tetragonal Au3Pd4 [I4/mmm]
functional: HSE06
ΔHf: -0.06 eV per atom

rhombohedral Be2Hg5Te7 [R-3m]
functional: PBEsol
ΔHf: 0.01 eV per atom

trigonal CdLi2STe [P3m1]
functional: PET-OMat-S (machine-learned potential)
Hill-averaged shear modulus GH: 10.77 GPa
isotropic Young's modulus in the Voigt–Reuss–Hill (VRH) scheme: 28.85 GPa
second-order elastic constant C11: 51.23 GPa
second-order elastic constant C12: 28.75 GPa
second-order elastic constant C13: 15.76 GPa
second-order elastic constant C33: 48.17 GPa

La3Au2 [I4/mmm]
functional: LDA
remark: doubtful: it includes the strain energy of another functional's geometry
ΔHf: -0.59 eV per atom

rhombohedral LaNiO3
functional: MACE-MPA-0 (machine-learned potential)
mean atomic volume: 11.9 Å³ per atom
expt.: volume 11.25 Å³/atom (diffraction)

Y3PdIn5 [P-62m]
functional: PBEsol+SOC
density of states within about 0.2 eV of the Fermi energy: 0.310 states/eV per atom

La2MnAlO6 [P4/mmm]
functional: r²SCAN
net magnetization: 0.40 μB/atom

monoclinic Nb4PtRu5 [C2/m]
functional: PBEsol
remark: without LO-TO splitting
highest-frequency Γ mode without LO–TO splitting: 246 cm⁻¹

tetragonal AsCaCu [I4_1md]
functional: rMS-RPBEl
ΔHf: -0.75 eV per atom

hexagonal Fe3Sn [P6_3/mmc], -0.5% biaxial strain in the (10-10) plane
functional: PBEsol
density of states within about 0.2 eV of the Fermi energy: 0.667 states/eV per atom
spin polarisation in the vicinity of the Fermi level: -8.00 %
largest local spin magnetic moment μ_spin: 2.235 Bohr magnetons
E(ε) − E(0): 0.584 meV atom⁻¹
mean in-plane stress (negative in compression): -1.359 GPa
expt.: unstrained Fe3Sn (D0_19, P63/mmc): ordered moment 2.27 μB (for Fe, 77 K)

Ba4PbSeI2 [P2/m], -4.5% biaxial strain in the (001) plane
functional: TASK
median optical transition energy E_med: 3.710 eV

B2 InLa
functional: PBEsol
bulk elastic modulus: 54 GPa

hexagonal AgAuCs2Se2 [P-6m2]
functional: PET-MAD-S 1.6 (machine-learned potential)
second-order elastic constant C44: 14.06 GPa
Poisson's ratio νH in the Hill approximation: 0.269
aggregate compressional wave velocity VP: 2.920 km s⁻¹
transverse elastic wave velocity in the polycrystal: 1.643 km s⁻¹
Debye temperature ΘD from the average sound velocity: 171.1 K

rhombohedral Hg2Mg2S3Se [R-3m]
functional: r²SCAN+rVV10
calculated VBM–CBM gap: 0.00 eV

LaAgTiO4 [P4/nmm], at 9 GPa
functional: r²SCAN
calculated Eg^dir: 3.006 eV

orthorhombic Ag2SeSiTe2 [Cmc2_1]
functional: PET-OMat-S+D3(BJ) (machine-learned potential)
Hill-averaged shear modulus GH: 11.39 GPa
isotropic Young's modulus in the Voigt–Reuss–Hill (VRH) scheme: 31.38 GPa
Poisson's ratio νH in the Hill approximation: 0.378
aggregate compressional wave velocity VP: 3.163 km s⁻¹
transverse elastic wave velocity in the polycrystal: 1.402 km s⁻¹
Debye temperature ΘD from the average sound velocity: 155.9 K

monoclinic HfN6Y5 [C2/m], at 10 GPa
functional: r²SCAN
maximum distance from N to its first-shell neighbors: 2.476 angstrom
dilatation ΔV/V: -4.748 %

monoclinic Al3As2InN2 [Cm], at 1.5 GPa
functional: mBEEF
remark: doubtful: the average over energy may be far from the value at the Fermi level itself, and can even change the other way
density of states within about 0.2 eV of the Fermi energy: 0.043 states/eV per atom

Ti5Mo4 [P-3m1], -1.2% biaxial strain in the (10-10) plane
functional: HSE03
calculated VBM–CBM gap: 0.00 eV

tetragonal Ca2InIr4Si3 [P-4m2]
functional: r²SCAN
density of states within about 0.2 eV of the Fermi energy: 0.371 states/eV per atom
Hill-averaged shear modulus GH: 50.60 GPa
isotropic Young's modulus in the Voigt–Reuss–Hill (VRH) scheme: 137.0 GPa
second-order elastic constant C11: 212.3 GPa
second-order elastic constant C12: 125.1 GPa
second-order elastic constant C13: 124.7 GPa

trigonal Co2IrSi5Ti [P3m1]
functional: HSE06
calculated VBM–CBM gap: 0.00 eV

AgSn [P4mm]
functional: r²SCAN
ΔHf: 0.15 eV per atom

orthorhombic AlSZr3 [Cmcm]
functional: PBEsol
bulk elastic modulus: 125 GPa

PbTe [P63/mmc], +2% uniaxial strain along [0001], other dimensions held
functional: GFN1-xTB (tight binding)
E(ε) − E(0): 5.332 meV atom⁻¹
tension-positive uniaxial stress: 2.863 GPa

triclinic C7H6N4Se [P-1]
functional: LDA
direction-averaged hole mass mh (harmonic mean): 2.687 mₑ

orthorhombic AgCuIn3Ni3 [Pmm2]
functional: LDA
density of states within about 0.2 eV of the Fermi energy: 0.572 states/eV per atom

orthorhombic InSSbTe2 [Imm2], on the lattice of BiSbSTe2
functional: OFR2
density of states within about 0.2 eV of the Fermi energy: 0.502 states/eV per atom

trigonal S7Sn5 [P-3m1], -0.8% biaxial strain in the (0001) plane
functional: r²SCAN+rVV10
remark: doubtful
E(ε) − E(0): 0.968 meV atom⁻¹

kesterite-type Cu2Se4SnZn, +2.25% biaxial strain in the (110) plane
functional: r²SCAN
c-axis lattice parameter: 11.64 angstrom
ρ: 5.475 g/cm³
mean nearest-neighbour distance: 2.459 angstrom
min. Sn–1NN distance: 2.594 angstrom
maximum distance from Sn to its first-shell neighbors: 2.614 angstrom
out-of-plane strain normal to (110): -1.667 %
expt.: unstrained Cu2Se4SnZn (I-4): density 5.67 g/cm³; unstrained Cu2Se4SnZn (tetragonal, I-4): a = 5.693, c = 11.33 Å

rhombohedral GaS [R-3m], at 2 GPa
functional: MACE-MPA-0+D3(BJ) (machine-learned potential)
mean atomic volume: 20.4 Å³ per atom
expt.: GaS (P63/mmc) at ambient pressure: volume 21.57 Å³/atom (diffraction)

orthorhombic Al6TiW2 [C222], at 3 GPa
functional: r²SCAN
density of states within about 0.2 eV of the Fermi energy: 0.714 states/eV per atom

antiperovskite InNSc3, +2.4% biaxial strain in the (111) plane, other dimensions held
functional: PET-OMAD-S (machine-learned potential)
E(ε) − E(0): 15.88 meV atom⁻¹
mean in-plane stress (negative in compression): 5.871 GPa